Calculated properties

Task: estimate the PBEsol+DMFT result for PdNi [#166].
Answer: calculated bandgap 0.00 eV

Q: What does HSE06 give for BaPbPtO3 [C2/m] (remark: doubtful: this method may have relaxed the cell to another structure than the given one)?
A: The calculated bandgap is 2.07 eV.

Q: What does HSEsol give for AlN [#216] (under uniaxial strain of -3% in the [110] direction)?
A: The calculated bandgap is 4.26 eV.
In experiments on unstrained AlN (zincblende, F-43m), the band gap is 5.4 eV (0 K).

Q: What does LDA give for Ni3GaSi2 [#191]?
A: The calculated bandgap is 0.00 eV.

Q: What does r2SCAN give for TiNi5Al4 [P4/mmm]?
A: The calculated bandgap is 0.00 eV.

Q: What does r2SCAN give for SrNiSeO6 [#149]?
A: The calculated bandgap is 1.64 eV.

Task: estimate the HSE06 result for Ta3Mn3Ir3Al2Tl [#44] (-2.25% equibiaxial strain in (001), other strain components zero).
Answer: calculated bandgap 0.95 eV

Task: estimate the WC result for LiO [#187] (external pressure of 8 GPa).
Answer: calculated bandgap 1.71 eV
Measurements on LiO (P63/mmc) at ambient pressure find an optical gap of 3.0 eV (powder, 295 K, UV/Vis diffuse reflectance).

Task: estimate the revPBE0 result for HfVI6 [#162] (remark: not the ground state).
Answer: calculated bandgap 2.60 eV

Task: estimate the HISS result for Sr2Au3Pb [#166].
Answer: calculated bandgap 0.00 eV

Q: What does HSE06 give for Mg2GeO4 [Imma] (-1% uniaxial strain along [001])?
A: The calculated bandgap is 4.97 eV.
Experimentally, Mg2GeO4 (spinel, Fd-3m) has an optical gap of 5.1 eV (film, spectroscopic ellipsometry).

Task: estimate the r2SCAN result for NbSiAs [P4/nmm] (-1% biaxial strain in the (110) plane).
Answer: calculated bandgap 0.00 eV
As measured, unstrained NbSiAs (P4/nmm) has a band gap of 0 eV (a metal, no gap).

Q: What does r²SCAN+rVV10 give for TiPdSi [#187]?
A: The calculated bandgap is 0.00 eV.

Q: What does SCAN+rVV10 give for MgPt2Si [#139] (same cell size and shape as MgPt2Ga)?
A: The calculated bandgap is 0.00 eV.

Q: What does HSE06 give for Ca2ScRuO6 [#225] (remark: not the ground state)?
A: The calculated bandgap is 1.80 eV.

Task: estimate the evGW@r²SCAN result for ordered Ga0.5In0.5P [#12].
Answer: calculated bandgap 1.17 eV
Measurements on Ga0.5In0.5P (phase not stated) find a band gap of 1.83 eV (p-type layer in tandem cell).

Q: What does r2SCAN give for YSc2In2N5 [#139]?
A: The calculated bandgap is 0.92 eV.

Q: What does HSE06 give for SrInClBr2 [#11] (biaxially strained by -2.4% in the (001) plane)?
A: The calculated bandgap is 3.55 eV.

Q: What does HSE06 give for Sr2Fe2OS2Cl2 [#139] (under uniaxial strain of -1% in the [001] direction) (remark: doubtful)?
A: The calculated bandgap is 1.77 eV.

Task: estimate the PBE0 result for Cu2CdSiSSe3 [#8] (under uniaxial strain of -1.6% in the [100] direction).
Answer: calculated bandgap 2.39 eV

Task: estimate the r2SCAN result for NaMgP [P4/nmm].
Answer: calculated bandgap 2.33 eV

Q: What does HSE06+D3(BJ) give for TeSe2 [#5] (-2.25% equibiaxial strain in (010), other strain components zero)?
A: The calculated bandgap is 1.06 eV.

Q: What does LDA give for GeGaAsSe [#156] (remark: doubtful: the gap is so narrow that the bands may be crossed or inverted)?
A: The calculated bandgap is 0.07 eV.

Task: estimate the LDA result for ordered In0.2Sc0.2Ga0.2Al0.4N [#8].
Answer: calculated bandgap 2.16 eV